Simulation summary

1. hexagonal RuPt2CoGe2 [P-6m2, no. 187]: MACE-MPA-0 (machine-learned potential) cell volume per atom 14.1 Å^3/atom
2. tetragonal Au [I4/mmm, no. 139]: CHGNet 0.3.0 (machine-learned potential) cell volume per atom 18.2 Å^3/atom [experiment: Au (Fm-3m): volume 16.88 Å³/atom (293 K, diffraction)]
3. tetragonal K2CdSiSe4 [I-42m, no. 121]: MS0 cell volume per atom 32.6 Å^3/atom
4. monoclinic TaPt5 [C2/m, no. 12]: DFT-r2SCAN cell volume per atom 15.5 Å^3/atom